First-principles data

Crystal, Space group, Case, Method, Remark, Result, observed
InAlO3, R3c, "(11-20) in-plane biaxial strain of +4.5%, no out-of-plane cell relaxation", PET-MAD-S 1.6+D3(BJ) (machine-learned potential), -, energy relative to the unstrained structure 49.78 meV per atom; average of the two in-plane principal stresses (tension taken as positive) 15.79 GPa, -
HfZrGe2O8, P2, -, MACE-MPA-0 (machine-learned potential), -, V/N 12.6 Å^3/atom, -
Sr2ZrTiO6, Amm2, started as Cm, rigid-ion Morse (force field), doubtful, V/N 13.3 Å^3/atom, -
LiVF3, R-3, -, revTPSS, -, net spin moment 0.00 μB per atom, -
Sn2Ge7Pb3, P3m1, -, MACE-MPA-0 (machine-learned potential), -, B0 43 GPa, -
RbLaS2, R-3m, (10-10) plane strained biaxially by -1.2%, r2SCAN, -, V/N 30.4 Å^3/atom, "unstrained RbLaS2 (R-3m): volume 30.54 Å³/atom (293 K, diffraction)"
fluorite-type LaH2, Fm-3m, -, PBEsol, -, "near-Fermi-level density of states (DOS, window half-width ≈ 0.2 eV) 0.314 states/eV per atom; average band velocity magnitude at EF 5.124 10⁵ m/s; directionally averaged bare plasma frequency 3.963 eV; orientationally averaged ρλ figure of merit 16.75 10⁻¹⁶ Ω m²", "LaH2 (Fm-3m): plasma energy 3.88 eV (film, ellipsometry)"
KLaSn2O6, Fm-3m, -, MACE-MPA-0 (machine-learned potential), -, polycrystalline longitudinal elastic wave velocity vl 6.466 km/s; polycrystalline transverse sound velocity 3.729 km/s; elastic-constant Debye temperature TD 515.0 K, -
YCd3, Fm-3m, at p = 3 GPa, LDA (VWN), -, "near-Fermi-level density of states (DOS, window half-width ≈ 0.2 eV) 0.325 states/eV per atom; average band velocity magnitude at EF 8.326 10⁵ m/s", -
ilmenite CdTiO3, R-3, -, PBEsol, without LO-TO splitting, maximum zone-center phonon frequency (no LO-TO splitting) 675 cm^-1, "highest zone-centre phonon 694 cm⁻¹ (powder, Raman spectroscopy)"
LiFeOF2, C2/c, -, PBE+U, -, formation energy from the elements -2.54 eV/atom, -
YSc4InN6, C2, -, PBE, -, V/N 12.3 Å^3/atom, -
fluorite CdF2, -, -, PBEsol, -, lowest ω_opt(Γ) (< 0 if imaginary) 214.9 cm^-1; direction-averaged optical dielectric constant 2.912; directionally averaged long-wavelength refractive index 1.706; birefringence (ne − no) 0.000, "electronic permittivity 2.4, refractive index 1.56 (at 589 nm, 298 K)"
NiSb2O4, P4_2/mbc, -, PBE+U, -, V/N 15.6 Å^3/atom, volume 14.79 Å³/atom (diffraction)
MgZnSe2, Cm, "uniaxial [001] strain of +2.4%, laterally clamped", PBEsol, -, electron effective mass m* 0.14 mₑ, -
Re3S4Cl, P-1, "(001) in-plane biaxial strain of +3%, no out-of-plane cell relaxation", PET-OMAD-S+D3(BJ) (machine-learned potential), -, energy relative to the unstrained structure 15.38 meV per atom; average of the two in-plane principal stresses (tension taken as positive) 3.852 GPa, -